IrSn2 (space group Fm-3m) | r2SCAN+SOC | mean atomic volume: 21.5 A^3/atom [experiment: volume = 21.22 Å³/atom (diffraction)]